DFT results

We ran DFT-LDA on NbMoS4 in Pmma (remark: doubtful) and found that its N(E) within ~0.4 eV of EF is 0.452 states/eV per atom.

When Zr3TiO8 in I-42m is calculated with rigid-ion Morse (force field) (remark: doubtful), the ZrO2–TiO2 mixing energy (P42/nmc endmembers as reference) is 37.10 meV atom⁻¹.

We ran HSE06@PBE on a two-dimensional structure of lead(II) oxide (PbO) and found that its CBM depth below vacuum is 1.89 eV.

We ran DFT (PBE) on the point defect S_Se (6-fold site) in silver chromium diselenide (AgCrSe2) in R3m (1 out of 14) and found that its unit cell dimension a is 3.737 Å, its c-axis length is 21.02 Å, its average distance from the impurity site to the 6 nearest atoms is 2.550 Å and its atomic volume change ΔΩ/Ω0 is -1.234 %.

We ran PET-MAD-S 1.6+D3(BJ) (machine-learned potential) on ordered BiSbSe0.5Te2.5 in C2/m and found that its bulk modulus B is 29 GPa.

When the rocksalt lead telluride (001) surface (thickness t = 9.7 Å) is calculated with TPSS (remark: doubtful: it includes the strain energy of another functional's geometry), the γ_surf is 0.20 J/m^2.

We ran SevenNet-0 (machine-learned potential) on Al substituting for Ge (site 4 of 4) in Ge4SiC in P3m1 (1 in 16) and found that its substitution energy E_sub is 0.26 eV.

We ran AM05 on the In3P2Sb (010) surface in Imm2 (thickness t = 12.9 Å) (remark: doubtful: it includes the strain energy of another functional's geometry) and found that its γ_surf is 0.62 J/m^2.

When LaPd2In in P63/mmc is calculated with DFT-LDA, the N(E) within ~0.4 eV of EF is 0.528 states/eV per atom.

When the neutral point defect Vac_Y (site 2 of 3) in LaY3O6 in P3m1 (30-site supercell) is calculated with r2SCAN+rVV10, the computed widest band gap in the vicinity of the Fermi level is 4.177 eV and the computed gap between the highest occupied and lowest unoccupied levels is 0.185 eV.

We ran hybrid DFT (HSE06) on stishovite (silica) and found that its computed bandgap energy is 6.90 eV. Experiment gives SiO2 (P42/mnm) an optical gap of 8.75 eV (single crystal, 290 K, optical absorption threshold).

We ran DFT (PBE) on a two-dimensional structure of HfNbS4 in P2/m (1 ML) and found that its E_vac − EF is 5.44 eV.

When the (11-20) surface of NiAuCu2In2 in P3m1 (4.4 Å film) is calculated with DFT (PBEsol), the N(E) within ~0.2 eV of EF is 0.453 states/eV per atom.

When Ni substituting for Pd in CsCl-type LiPd in Pm-3m (1 in 16) is calculated with SevenNet-l3i5 (machine-learned potential), the substitution energy E_sub is 1.46 eV.

We ran PET-OMAD-S (machine-learned potential) on the MnP-type nickel monosilicide (001) surface (thickness t = 5.5 Å) and found that its γ_surf is 1.94 J/m^2.

We ran DFT-LDA on the Mn2FeNi (110) surface in P4mm (thickness t = 3.5 Å) (remark: doubtful: it includes the strain energy of another functional's geometry) and found that its γ_surf is 3.72 J/m^2.

When the neutral point defect Vac_S (site 3 of 3) in ordered TiS1.5Se0.5 in P3m1 (24-site supercell) is calculated with r2SCAN+D3(BJ) (remark: doubtful), the N(E) within ~0.4 eV of EF is 0.423 states/eV per atom.

When the (11-20) surface of ZnSiN2 in P3m1 (4.6 Å film) is calculated with HSE06@PBE, the computed bandgap energy is 2.53 eV.

We ran DFT (PBEsol) on the neutral point defect Li_i in ordered Ga0.8Al0.2As in I-4 (30-site supercell) and found that its largest displacement magnitude among host-lattice atoms is 0.067 Å.

We ran SevenNet-0 (machine-learned potential) on FeMo3 in Fm-3m and found that its volume per atom is 15.0 Å^3/atom.

We ran DFT (PBEsol) on the (11-20) surface of GaAlN2 in R3m (7.8 Å film) and found that its CBM depth below vacuum is 3.77 eV.

We ran DFT (PBE) on the neutral point defect Vac_N (site 1 of 3) in Zr6CN3 in R3 (30-site supercell) and found that its N(E) within ~0.4 eV of EF is 0.617 states/eV per atom.

When the TiNbSi4 (110) surface in F222 (thickness t = 8.3 Å) is calculated with DFT (PBE), the γ_surf is 2.35 J/m^2.

When ordered GeZr0.5Ti0.5O4 in P2 is calculated with DFT (PBE), the volume per atom is 12.0 Å^3/atom.